Calculated properties

When rhombohedral HfZrCSe (R3m) ((0001) biaxial strain, ε = +2.4%) is calculated with DFT-PBEsol (remark: doubtful), the avg. Fermi velocity v_F is 4.988 10⁵ m/s. When cubic IrCoAl2 (Fm-3m) is calculated with DFT-PBEsol, the density of states within about 0.2 eV of the Fermi energy is 0.391 states/eV per atom and the avg. Fermi velocity v_F is 3.496 10⁵ m/s. We ran DFT-r2SCAN on Mg4SSe3 (Cc) (remark: doubtful: it includes the strain energy of another functional's geometry) and found that its energy per atom referenced to the Pm atomic arrangement is 0.351 meV per atom. We ran DFT (LDA) on AgCuAl2 (P-6m2) (+3% biaxial strain in the (10-10) plane) and found that its density of states within about 0.2 eV of the Fermi energy is 0.268 states/eV per atom and its avg. Fermi velocity v_F is 8.584 10⁵ m/s. When tetragonal ordered Ba0.5Ca0.5HfO3 (P4/mmm) (pressurized to 5 GPa) is calculated with DFT-PBE (remark: doubtful), the hole effective mass m_h* harmonically averaged over directions is 1.311 m_0. We ran rSCAN on C15 KBi2 (remark: doubtful) and found that its density of states within about 0.2 eV of the Fermi energy is 0.607 states/eV per atom. When monoclinic zirconia (P2_1/c) ((001) biaxial strain, ε = +3%) is calculated with PET-OMAD-S (machine-learned potential), the ΔE vs. the undeformed cell is 23.69 meV per atom and the mean in-plane stress (negative in compression) is 10.59 GPa. When rock-salt YSb (Fm-3m) is calculated with PET-OMat-S (machine-learned potential), the compression modulus is 59 GPa. In experiments on it, the bulk modulus is 58 GPa (synchrotron powder X-ray diffraction under pressure). We ran PET-OMAD-S (machine-learned potential) on rhombohedral AuSbS2 (R-3m) and found that its formation energy from the elements is -0.06 eV atom⁻¹. When tetragonal ordered TiTa0.5Nb0.5Ru2 (P4/mmm) is calculated with DFT-PBEsol, the lowest zone-centre optic mode frequency (negative when imaginary) is 112.6 cm-1. We ran SevenNet-0+D3(BJ) (machine-learned potential) on Hg2ClI (I4mm) (+2% uniaxial strain along [110]) and found that its average volume per atom is 31.9 Å³/atom. We ran DFT-PBE on orthorhombic Ga2AlAs3 (Imm2) (remark: without LO-TO splitting) and found that its highest Γ-point phonon frequency is 345 cm-1. We ran AM05 on hexagonal TaWN2 (P-6m2) ((10-10) biaxial strain, ε = -2.25%) and found that its density of states within about 0.2 eV of the Fermi energy is 0.402 states/eV per atom and its avg. Fermi velocity v_F is 5.667 10⁵ m/s. When trigonal ordered SnS1.25Se0.75 (P3m1) ((0001) biaxial strain, ε = +1%) is calculated with GLLB-SC, the hole effective mass m_h* harmonically averaged over directions is 0.663 m_0. When cubic ordered SrZr0.5Ti0.5O3 (Fm-3m) (-3% uniaxial strain parallel to [001]) is calculated with RPBE, the calculated band-gap energy is 2.43 eV. We ran DFT-PBE on orthorhombic Hf2NbSiO8 (Cmm2) (remark: doubtful) and found that its density of states within about 0.4 eV of the Fermi energy is 0.254 states/eV per atom. We ran DFT-PBEsol on EuSrVO4 (I4mm) (-1% uniaxial strain along [100]) and found that its magnetization M is 1.11 μ_B/atom. When rhombohedral InSe (indium monoselenide) (R3m) ((0001) biaxial strain, ε = +1.5%) is calculated with CHGNet 0.3.0+D3(BJ) (machine-learned potential) (remark: without LO-TO splitting), the highest Γ-point phonon frequency is 170 cm-1. Experiment gives unstrained InSe (gamma (layered), R3m) a highest zone-centre phonon of 227 cm⁻¹ (Raman). When CaSnHf2O6 (P4/mmm) (on the lattice of PbSnHf2O6) is calculated with HSE06@PBE, the calculated band-gap energy is 4.01 eV. When orthorhombic Ti2NbVO8 (Pmmm) ((001) biaxial strain, ε = -1%) is calculated with DFT-PBE, the longest center-to-vertex distance in the Nb coordination polyhedron is 1.999 Å and the perpendicular strain ε_⊥ along the (001) normal is 0.417 %. We ran MEAM (force field) on L10 NiFe (P4/mmm) and found that its average volume per atom is 11.5 Å³/atom. When it is measured, the volume is 11.49 Å³/atom (diffraction). We ran PBE0@PBE on rhombohedral ordered Ga0.5Al0.5N (R-3m) ((0001) biaxial strain, ε = -1%) and found that its calculated band-gap energy is 4.45 eV. We ran DFT-PBEsol on orthorhombic HAlO2 (Pnma) (cell parameters taken from HGaO2) and found that its mean NN distance is 1.418 Å and its mean distance d_avg of the 6 nearest atoms from the Al site is 1.977 Å. When trigonal Zr3S2Se4 (P-3m1) is calculated with PBE+D3(BJ), the theoretical density is 5.136 g cm⁻³, the mean NN distance is 2.627 Å, the a-axis length is 3.703 Å, the length of lattice vector c is 17.80 Å and the mean distance d_avg of the 6 nearest atoms from the Zr site is 2.643 Å. We ran DFT-PBE on tetragonal HfNbSi2O8 (P-4m2) and found that its formation energy from the elements is -2.37 eV atom⁻¹. When a two-dimensional structure of ZrSeTe is calculated with DFT-PBE, the density of states within about 0.2 eV of the Fermi energy is 0.214 states/eV per atom. When orthorhombic In2BSb3 (Imm2) is calculated with PET-OMat-S (machine-learned potential), the formation energy from the elements is 0.18 eV atom⁻¹. When TaNb3As2P2 (Cm) (+0.75% biaxial strain in the (010) plane) is calculated with DFT-PBEsol, the ΔE vs. the undeformed cell is 1.387 meV per atom and the mean in-plane stress (negative in compression) is 2.042 GPa. When zinc-blende Si0.5Ge0.5 (F-43m) is calculated with PET-MAD-S 1.6 (machine-learned potential), the shear modulus (VRH average) is 47.42 GPa, the Young's modulus (Voigt–Reuss–Hill average) is 118.3 GPa, the structural energy difference relative to the I-4m2 form is 5.50 meV per atom, the Hill-averaged Poisson ratio is 0.247, the empirical-model Hv is 7.161 GPa and the aggregate compressional wave velocity V_P is 6.013 km/s. We ran PET-MAD-S 1.6 (machine-learned potential) on HfTi2Nb2N5 (R-3m) and found that its average volume per atom is 10.5 Å³/atom. We ran rev-vdW-DF2 on Cd7S2Se5 (R3m) and found that its average volume per atom is 28.5 Å³/atom. We ran GW (G0W0@PBE) on cubic ordered Sc0.75Al0.25N (P-43m) (+1.5% strain along the [110] axis, no transverse cell relaxation) and found that its calculated band-gap energy is 3.44 eV.